First-principles data

ordered Mg0.5Zn0.5O [Pmn21], -3% uniaxial strain along [010]
functional: PBEsol
calculated smallest direct gap: 1.769 eV
experimental value: Mg0.5Zn0.5O (alloy, P63mc): band gap 4.5 eV (film)

AlCuSe4Si [I-4], -3% biaxial strain in the (001) plane
functional: PW91+U
calculated smallest direct gap: 2.039 eV

BN [P-6m2], -1.6% biaxial strain in the (0001) plane
functional: r2SCAN+rVV10
calculated smallest direct gap: 5.231 eV
experimental value: BN (hexagonal (h-BN), P63/mmc): smallest direct gap 6.45 eV (film, doped, 300 K, photocurrent excitation spectroscopy)

Cd3MgSe3Te [P3m1], +1.5% uniaxial strain along [11-20]
functional: HSE06@PBE
calculated smallest direct gap: 1.402 eV

pyrochlore Hf2Lu2O7 [Fd-3m]
functional: PBE0
calculated smallest direct gap: 4.903 eV

O6Pb2SnTi [P4/mmm]
functional: HSE06
calculated smallest direct gap: 3.059 eV

Ba2LaTaO6 [Fm-3m]
functional: HSE06@PBE
calculated smallest direct gap: 5.194 eV

LaNaO6Zr2 [Fm-3m]
functional: HSE06@PBE
remark: doubtful
calculated smallest direct gap: 4.710 eV